Simulation summary

- Al3ZnTiZr3 [Pm]: DFT-PBE density 5.277 g/cm³, mean distance to the nearest neighbour 2.884 Å, lattice constant a 5.988 Å, lattice constant b 3.005 Å, lattice constant c 8.183 Å, β of the conventional cell 90.15 °
- beta-Sn [I41/amd]: PBEsol+D3(BJ) computed band gap 0.0 eV; vs measured: band gap 0 eV (a metal, no gap)
- ordered In0.5Ga0.5P [P3m1], -1.6% biaxial strain in the (0001) plane: MACE-MPA-0 (machine-learned potential) energy relative to the unstrained cell 5.547 meV/atom, mean in-plane stress, positive in tension -2.383 GPa
- Cu3Mn [Pm-3m]: DFT-PBE (remark: not the ground state) volume 13 Å³/atom
- ordered Sn0.5Ge0.25Si0.25O2 [Cmm2], -1.2% biaxial strain in the (010) plane: rigid-ion Morse (force field) volume 10 Å³/atom
- Mn3Cu9Eu2As7 [Pm]: PBE+U lattice constant a 9.930 Å, lattice constant b 4.021 Å, lattice constant c 9.933 Å, β of the conventional cell 120.0 °
- wurtzite MgTe [P63mc], +3% uniaxial strain along [1-100], other dimensions held: DFT-PBEsol static permittivity 8; vs measured: unstrained MgTe (β, wurtzite, P63mc): static permittivity 6.1
- ordered K0.5Na0.5F [R-3m]: PBE+D3(BJ) energy of formation -2.8 eV/atom
- Y2PCl3 [P4/mmm]: DFT-PBEsol lattice constant a 5.471 Å, lattice constant c 5.230 Å, density 3.342 g/cm³, mean distance to the nearest neighbour 2.655 Å, shortest distance from Y to its first shell of neighbours 2.615 Å, longest distance from Y to its first shell of neighbours 2.736 Å
- Si5Ge7 [P3]: DFT-PBE density 4.046 g/cm³, mean distance to the nearest neighbour 2.407 Å, lattice constant a 6.857 Å, lattice constant c 6.540 Å, mean distance from the Si site to its 4 nearest neighbours 2.414 Å
- cubic CsPbBr3 [Pm-3m], -1.5% uniaxial strain along [110]: DFT-PBE computed smallest direct gap 1.475 eV
- NbSiAs [P4/nmm]: PET-OMAD-S (machine-learned potential) volume 16 Å³/atom; vs measured: volume 16.04 Å³/atom (diffraction)
- ScYN2 [P4/mmm]: DFT-PBE bulk modulus 175 GPa
- Al2MgCGe [P3m1], at 3 GPa: WC density of states within about 0.2 eV of the Fermi level 0.162 states/eV per atom
- GaInO3 [R-3]: PBE+D3(BJ) energy of formation -1.7 eV/atom
- AlGa2N3 [Cmc21], -1.6% biaxial strain in the (001) plane: DFT-PBEsol hole mass (harmonic mean over directions) 0.598 m_e, energy relative to the unstrained cell 8.201 meV/atom, mean in-plane stress, positive in tension -7.458 GPa
- ordered Ta0.5Nb0.5N [Imm2], +1.6% biaxial strain in the (001) plane: DFT-PBEsol longest distance from Nb to its first shell of neighbours 2.245 Å, strain normal to the (001) plane -0.896 %
- Ni3Co4Fe7 [Pm]: DFT-PBE density of states within about 0.4 eV of the Fermi level 1.015 states/eV per atom, spin polarisation near the Fermi level -44.07 %, largest spin moment on one atom 2.566 μB
- Mo2GdCsO8 [Pccm]: PBE+U volume 17 Å³/atom; vs measured: Mo2GdCsO8 (P2/c): volume 16.25 Å³/atom (300 K, diffraction)
- InB3Al2N6 [P3m1]: DFT-PBEsol hole mass (harmonic mean over directions) 1.123 m_e
- CaRuO3 [I4/mcm]: DFT-PBEsol (remark: doubtful: it includes the strain energy of another functional's geometry) energy of formation -1.9 eV/atom
- CuSrSb [P63/mmc], +2% uniaxial strain along [0001]: DFT-r2SCAN energy relative to the unstrained cell 2.034 meV/atom, uniaxial stress, positive in tension 1.242 GPa
- β-Mg2P2O7 [C2/m]: MACE-MPA-0+D3(BJ) (machine-learned potential) energy of formation -2.8 eV/atom
- BaSrSi4 [P2/m]: DFT (LDA) energy of formation -0.5 eV/atom
- CuRu3Al2 [P-3m1]: PET-OMat-S (machine-learned potential) lowest optical phonon at the zone centre (negative if imaginary) 122.7 cm⁻¹
- RbVBr3 [P63/mmc], on the lattice of RbVCl3: DFT-PBEsol (remark: doubtful: the run may have ended in a false, metastable or unconverged electronic or spin state) largest spin moment on one atom 2.106 μB; vs measured: unstrained RbVBr3 (P63/mmc): ordered moment 1.53 μB (for V, neutron diffraction)
- Sn3CdPb2Te6 [P4/mmm], -1% uniaxial strain along [110]: DFT-PBE energy relative to the unstrained cell 1.123 meV/atom, uniaxial stress, positive in tension -1.101 GPa
- TaSiC2 [Pm], -1% biaxial strain in the (001) plane: MACE-MPA-0 (machine-learned potential) volume 12 Å³/atom
- ordered InSb0.25P0.75 [P-43m], +2.4% biaxial strain in the (001) plane: LAK energy relative to the unstrained cell 7.933 meV/atom, mean in-plane stress, positive in tension 1.834 GPa
- Co3Pd2 [R-3m], +1.6% biaxial strain in the (001) plane, other dimensions held: DFT-PBEsol mean distance to the nearest neighbour 2.532 Å, shortest distance from Co to its first shell of neighbours 2.408 Å, longest distance from Co to its first shell of neighbours 2.651 Å
- InAlAsBi [Pmm2]: PBE+D3(BJ) energy of formation 0.0 eV/atom
- ordered In0.5Al0.5P0.5As0.5 [P3m1]: DFT-PBEsol lattice constant a 4.063 Å, lattice constant c 6.720 Å, density 4.281 g/cm³, mean distance to the nearest neighbour 2.472 Å